Computed values

## MgZnHfO4 (Imma, orthorhombic), point defect S_O (next to 2 Hf, 1 Mg and 1 Zn), 1 in every 16 substituted
r²SCAN results
length of lattice vector a: 6.082 Å
unit-cell parameter b: 6.320 Å
unit cell dimension c: 8.826 Å
⟨d⟩ from the doped site to its 4 NNs: 2.396 Å
change in cell volume per atom: 4.269 %

## KNaRu2O6 (C2/c, monoclinic), point defect Li_Na, doped with 25% lithium
HSE results
remark: not the ground state
length of lattice vector a: 8.019 Å
unit-cell parameter b: 13.80 Å
unit cell dimension c: 6.862 Å
⟨d⟩ from the doped site to its 4 NNs: 2.131 Å
change in cell volume per atom: -1.710 %

## LiPd2 (Fd-3m, cubic), point defect Ag_Li, 1 in every 8 substituted
r²SCAN results
length of lattice vector a: 7.342 Å
⟨d⟩ from the doped site to its 16 NNs: 3.075 Å
change in cell volume per atom: 0.036 %

## AgSO4 (P-1, triclinic)
r²SCAN results
length of lattice vector a: 4.713 Å
unit-cell parameter b: 4.761 Å
unit cell dimension c: 8.213 Å

## TmFe4Si2 (P4_2/mnm, tetragonal)
GGA-PBEsol results
length of lattice vector a: 6.937 Å
unit cell dimension c: 3.701 Å
ρ: 8.364 g/cm^3
average nearest-neighbor distance: 2.383 Å
shortest interatomic contact: 2.321 Å
experiment: a = 7.123 Å (powder X-ray diffraction)

## W2MoS4Se2 (P-6m2, hexagonal), point defect Cr_Mo, 1 in every 4 substituted
r²SCAN+D3(BJ) results
length of lattice vector a: 3.199 Å
unit cell dimension c: 19.48 Å
⟨d⟩ from the doped site to its 6 NNs: 2.430 Å
change in cell volume per atom: -0.718 %

## rocksalt ScN (Fm-3m, cubic), point defect Ca_Sc, 1 in every 27 substituted
r²SCAN results
length of lattice vector a: 4.512 Å
⟨d⟩ from the doped site to its 6 NNs: 2.356 Å
change in cell volume per atom: 0.943 %

## ZnGaAsS (R3m, rhombohedral)
HSE results
length of lattice vector a: 3.941 Å
unit cell dimension c: 19.25 Å
ρ: 4.658 g/cm^3
average nearest-neighbor distance: 2.383 Å
shortest interatomic contact: 2.350 Å